First-principles data

[PET-OMAD-S (machine-learned potential)] tetragonal TiMo2 [I4/mmm, No. 139]: cell volume per atom = 15.3 Å³/atom
[PET-OMat-S (machine-learned potential)] Ga5AlBi6 [Cm]: ΔE_f = 0.06 eV per atom
[PBEsol] trigonal Li2RhInO4 [P-3m1, No. 164] (remark: doubtful): average electron effective mass = 0.61 m0
[PBE+D3(BJ)] trigonal MoSSe [P-3m1, No. 164]: calculated E_g = 0.55 eV; vs experiment: MoSSe (P3m1): band gap 1.96 eV (film, 1 layer, 13 K, scanning tunnelling spectroscopy)
[PBEsol] Mn3Fe3SnGe [P-6m2], at 10 GPa: a-axis length = 5.139 angstrom, length of lattice vector c = 4.101 angstrom, ρ = 9.273 g/cm3, average nearest-neighbor distance ⟨d_NN⟩ = 2.458 angstrom, shortest center-to-vertex distance in the Ge coordination polyhedron = 2.560 angstrom, maximum first-shell bond length around germanium = 2.572 angstrom
[r²SCAN] rhombohedral PbSnSbCl [R3m, No. 160]: cell volume per atom = 31.3 Å³/atom
[PBEsol] γ-silicon nitride [Fd-3m, No. 227] (remark: without LO-TO splitting): ω_max(Γ) = 955 cm⁻¹; vs experiment: Si3N4 (beta, P63/m): highest zone-centre phonon 1045 cm⁻¹ (ceramic, 300 K, micro-Raman)
[PBE] orthorhombic Si2CGe [Pmm2, No. 25]: cell volume per atom = 15.8 Å³/atom
[PET-OMAD-S (machine-learned potential)] orthorhombic PtAgPb [Imma, No. 74] (remark: doubtful: it relaxed to a cell whose proportions differ from the given one's by over 8%; without LO-TO splitting): ω_max(Γ) = 221 cm⁻¹
[HSE06@PBE] GaP, sheet: electron affinity χ = 3.70 eV
[PET-MAD-S 1.6 (machine-learned potential)] β-LiPb, -3.6% uniaxial deformation along [110], cell otherwise fixed: strain energy E_s = 4.828 meV per atom, axial stress under uniaxial loading (tensile positive) = -2.014 GPa
[r2SCAN+D3(BJ)] Mo3NbS5Se3 [P3m1]: density of states N(E) averaged over approximately E_F ± 0.4 eV = 0.229 states/eV per atom
[r²SCAN] trigonal In2GaN3 [P3m1, No. 156]: bulk modulus = 152 GPa
[LDA] orthorhombic B3NP2 [Imm2, No. 44], biaxially strained by +1% in the (100) plane: calculated direct band gap = 0.924 eV
[MACE-MPA-0 (machine-learned potential)] Zr3GeO8 [P-43m] (remark: without LO-TO splitting): ω_max(Γ) = 712 cm⁻¹
[PBE] orthorhombic TaW [Cmmm, No. 65] (remark: without LO-TO splitting): ω_max(Γ) = 191 cm⁻¹
[PBE] Ga2NSb [P3m1], on the lattice of Ga2NAs: density of states N(E) averaged over approximately E_F ± 0.4 eV = 0.253 states/eV per atom
[PBE] tetragonal K3Cl2Br [I4/mmm, No. 139]: C33 = 37.68 GPa, C44 = 5.74 GPa, VRH Poisson's ratio = 0.274, polycrystalline longitudinal elastic wave velocity v_l = 3.578 km s⁻¹, polycrystalline transverse sound velocity = 1.998 km s⁻¹, Debye temperature Θ_D from the average sound velocity = 203.9 K
[LDA] orthorhombic Mn2CuAl [Pmmm, No. 47]: cell volume per atom = 11.7 Å³/atom
[AM05] trigonal Sc3C2Cl [P-3m1, No. 164]: ΔE_f = -0.98 eV per atom
[PBEsol] orthorhombic La3TiBi2O9 [Cmmm, No. 65]: cell volume per atom = 14.9 Å³/atom
[SevenNet-0 (machine-learned potential)] In2CuSn [P-3m1] (remark: doubtful: it relaxed to a cell whose proportions differ from the given one's by over 8%; without LO-TO splitting): ω_max(Γ) = 144 cm⁻¹
[PBE] tetragonal Fe2NiNO [I4mm, No. 107], biaxially strained by -0.8% in the (100) plane: density of states N(E) averaged over approximately E_F ± 0.2 eV = 0.843 states/eV per atom, degree of spin polarisation around E_F = -56.47 %, maximum spin magnetic moment on a single atom = 3.442 μ_B, strain energy E_s = 1.349 meV per atom, direction-averaged in-plane stress σ_ip (positive for tension) = -2.443 GPa
[rev-vdW-DF2] trigonal Ge2Ga2Te5 [P-3m1, No. 164], biaxially strained by +1.6% in the (0001) plane: cell volume per atom = 27.4 Å³/atom